Simulation summary

CoNiPtSi6 (Imm2), spin-orbit: if heavy by the Boltzmann equation for a metal (r2SCAN, scaled by Ziman's formula, with PBEsol's spin-orbit correction) → phonon-limited resistivity at 77 K by Ziman's formula in r2SCAN, with any correction for spin-orbit coupling 1.01 μΩ cm
tetragonal PdCu₃Zn₄ (I4/mmm) by r2SCAN, from the optical spectrum → plasma energy of the free electrons 7.78 eV
orthorhombic NaSr₂GdFe₄Ti₈O₂₄ (Pmm2) by a learned potential, harmonic, on a structure that the potential relaxed and DFT didn't → lowest optical phonon at Γ (negative if imaginary) by a learned potential 25 cm⁻¹, highest phonon at Γ without the LO shift by a learned potential 802 cm⁻¹, lowest phonon among the waves that double the cell (negative if imaginary) by a learned potential 21 cm⁻¹, most imaginary phonon (negative, or 0 if there is none) by a learned potential 0 cm⁻¹, top of the phonon spectrum by a learned potential 824 cm⁻¹, mean phonon frequency by a learned potential 350 cm⁻¹
TlYTe4 (P4/nbm) by HSE06 → theoretical band gap 0.52 eV
monoclinic lanthanum tantalate (P2₁/c) by r²SCAN → volume 13.7 Å³/atom; vs expt.: LaTaO4 (Cmc21): volume = 13.70 Å³/atom (diffraction)
Pt2In2As (P3m1) by r²SCAN → shear modulus 14 GPa, Young's modulus 41 GPa
hexagonal La₅Sb₃ (P6₃/mcm) by r²SCAN (remark: the magnetic order is undecided) → largest atomic moment 0.30 μB, magnetisation 0.08 T, size of the spin polarisation at Fermi level 16 %, lead of parallel spins over the best other order 2 meV per magnetic atom
H3PO2 (C2) by HSE06 → theoretical least direct gap 7.59 eV
monoclinic TlNbI₃Br₂Cl (Cc), (001) slab by r2SCAN+rVV10 → surface energy 0.20 J/m2
Ca2LaInTe4 (Cmmm) by r²SCAN → formation energy -1.55 eV/atom
SrThAs2 (I41/amd), temperature: 300, grain: 50 by Boltzmann equation in PET-OMat, on a structure that the potential relaxed and DFT didn't → mean lattice thermal conductivity at 300 K by the Boltzmann equation in a learned potential 6.37 W/(m K), lattice thermal conductivity in its best direction at 300 K by the Boltzmann equation in a learned potential 7.50 W/(m K), lattice thermal conductivity in its worst direction at 300 K by the Boltzmann equation in a learned potential 4.11 W/(m K), ratio of the best direction's lattice thermal conductivity to the worst's at 300 K by the Boltzmann equation in a learned potential 1.83, mean lattice thermal conductivity with one isotope of each element at 300 K by the Boltzmann equation in a learned potential 6.39 W/(m K), mean width of the phonons, as a share of their frequency, at 300 K by the Boltzmann equation in a learned potential 1.08 %
Y2NS (R-3m) by r²SCAN → contrast of the reflectance between polarisations at 555 nm 7 points
tetragonal Ag₆SiO₄(SO₄) (I4₁/amd) by r2SCAN+rVV10 → formation energy -1.10 eV/atom
monoclinic Ti₂Mo₂C₃ (C2/m), (311̄) slab by r²SCAN → surface energy 1.99 J/m2
monoclinic Sc₇Ti₂TaN₁₀ (C2/m), (314̄) slab by r²SCAN → work function 2.28 eV
NiAs-type BeTe (P63/mmc) by r²SCAN → density 5.84 g/cm³, energy above competing phases 561 meV/atom, states at Fermi level 0.11 per eV per atom; vs expt.: BeTe (F-43m): density = 5.09 g/cm³
trigonal ScZr₂N₃ (P3̄m1) by phonons alone in r2SCAN, at 300 K → mean free path of electrons at 300 K in r2SCAN 6.3 nm
Cs3Mo2N5 (R-3c), temperature: 300 by Boltzmann equation in PET-MAD, on a structure that the potential relaxed and DFT didn't → mean lattice thermal conductivity at 300 K by the Boltzmann equation in a learned potential 0.81 W/(m K), lattice thermal conductivity in its best direction at 300 K by the Boltzmann equation in a learned potential 1.21 W/(m K), lattice thermal conductivity in its worst direction at 300 K by the Boltzmann equation in a learned potential 0.62 W/(m K), ratio of the best direction's lattice thermal conductivity to the worst's at 300 K by the Boltzmann equation in a learned potential 1.97, mean lattice thermal conductivity with one isotope of each element at 300 K by the Boltzmann equation in a learned potential 0.81 W/(m K), mean width of the phonons, as a share of their frequency, at 300 K by the Boltzmann equation in a learned potential 7.42 %
V2ReTc (Fm-3m) by r²SCAN → density 11.70 g/cm³, energy above competing phases 3 meV/atom, cohesive energy 6.23 eV/atom, states at Fermi level 0.40 per eV per atom
monoclinic Bi₄Ni₂O₉ (P2₁/c) by r2SCAN+U → formation energy -1.23 eV/atom
CoNi4Si10 (I4/m) by r²SCAN → shear modulus 82 GPa, Young's modulus 213 GPa
Cs2CdGeTe4 (I-42m) by HSE06 → theoretical least direct gap 1.87 eV, theoretical band gap with spin-orbit coupling 1.13 eV
ReRuB4 (P-6m2) by G0W0 from r2SCAN → lifetime of electrons at 2 eV by G0W0 10.1 fs, inelastic mean free path of electrons at 2 eV by G0W0 5.4 nm, inelastic mean free path of electrons at 5 eV by G0W0 1.8 nm, inelastic mean free path of holes at 2 eV by G0W0 5.1 nm
La3Cu3Sb4 (I-43d) by r²SCAN → formation energy -0.95 eV/atom